Calculated properties

Task: estimate the PET-MAD-S 1.6 (machine-learned potential) result for the magnesium zinc oxide Mg₆ZnO₇ in R3̄m (-2.25% biaxial strain in the (10-10) plane).
Answer: cell volume per atom 9 Å³/atom

Q: What does DFT-LDA give for In₄As₃N in P4̄3m?
A: The cell volume per atom is 24 Å³/atom.

Task: estimate the DFT (PBEsol) result for Ce₂SbBi in R3̄m.
Answer: cell volume per atom 32 Å³/atom

Q: What does DFT-LDA give for the indium gallium gold antimonide In₂Ga₃AuSb₆ in P3m1?
A: The cell volume per atom is 29 Å³/atom.

Q: What does MACE-MPA-0 (machine-learned potential) give for the Fe-Co-Ni compound FeCoNi in Amm2 (+3% biaxial strain in the (001) plane)?
A: The cell volume per atom is 12 Å³/atom.

Q: What does PET-OMAD-S (machine-learned potential) give for AlAgB₄C₄ in P2/m (+1% uniaxial strain along [001])?
A: The cell volume per atom is 9 Å³/atom.

Q: What does DFT (PBE) give for K2AgCoF6 in Fm-3m (-0.5% biaxial strain in the (001) plane)?
A: The cell volume per atom is 16 Å³/atom.

Experiment gives unstrained ZrCo6Ge6 (P6/mmm) a volume of 13.32 Å³/atom (diffraction).
Task: estimate the DFT-LDA result for the zirconium cobalt germanide ZrCo₆Ge₆ in P6/mmm (-1.5% biaxial strain in the (0001) plane).
Answer: cell volume per atom 12 Å³/atom